First-principles data

optB88-vdW predicts that Pt4B in R-3m has a density of electronic states g(E) within roughly 0.2 eV on either side of the Fermi level of 0.653 states/eV per atom.
r2SCAN+rVV10 gives SnReS4 in C2/m, #12 (at 2 GPa) (remark: doubtful: the run may have ended in a false, metastable or unconverged electronic or spin state) a density of electronic states g(E) within roughly 0.2 eV on either side of the Fermi level of 0.430 states/eV per atom, an electron spin polarization in an energy window around EF of 21.63 % and a largest atomic spin magnetic moment of 0.617 μ_B.
HSE06 gives alpha-TeO2 (+1% biaxial strain in the (001) plane) a calculated lowest direct bandgap of 4.160 eV, a directional harmonic mean hole mass ⟨1/mh*⟩⁻¹ of 2.717 m_0, an optical transition energy (median) of 7.863 eV, a strain energy per atom of 0.304 meV per atom and an average of the two in-plane principal stresses (tension taken as positive) of 0.746 GPa. Measurements on unstrained TeO2 (alpha-TeO2 (paratellurite), P41212) find a smallest direct gap of 3.79 eV (powder, diffuse reflectance spectroscopy).
r²SCAN predicts that Sc2PtGa in P4/mmm, #123 (on the lattice of Sc2CoGa) has a density of electronic states g(E) within roughly 0.2 eV on either side of the Fermi level of 0.416 states/eV per atom, a mean magnitude of the group velocity on the Fermi surface of 4.941 10⁵ m/s, a Hill-averaged Poisson ratio of 0.340, a longitudinal acoustic velocity (polycrystalline average) of 4.845 km s⁻¹, a transverse wave speed cT in a polycrystalline solid of 2.385 km s⁻¹ and a ΘD (elastic) of 308.1 K.